Simulation summary

HfWN2 in P-6m2, No. 187, neutral W-on-Hf antisite, 36-atom cell, from the pure elements; GGA-PBE; defect formation energy 2.81 eV
LiInS2, slab cut parallel to the (11-20) plane, about 8 Å thick (on the ordered crystal's own axes), with O for the outermost S; PBE+D4; electron affinity 3.51 eV
GaSbTe3, nanosheet; RPBE (remark: doubtful); work function 4.40 eV
3R-MoS2 in R3m, No. 160, nanosheet, 3 layers; PBE+D3(BJ) (remark: doubtful); ionization energy 5.34 eV; vs lab value: MoS2 (2H monolayer, P63/mmc): ionisation energy = 6.02 eV (monolayer, UPS)
ScS, slab cut parallel to the (001) plane, about 8 Å thick, with Y for the outermost Sc; GGA-PBEsol; work function 2.50 eV
Mn6MgInC2 in Fm-3m, No. 225; r²SCAN (remark: doubtful); elastic Debye temperature 515.8 K
TiSn3S4Te3Se in Cm; TPSS (remark: doubtful: it includes the strain energy of another functional's geometry); energy of formation -0.47 eV/atom
Cs2ClBr in R-3m, No. 166, (10-10) surface, 8.9 Å film; GGA-PBE; ionization energy 5.06 eV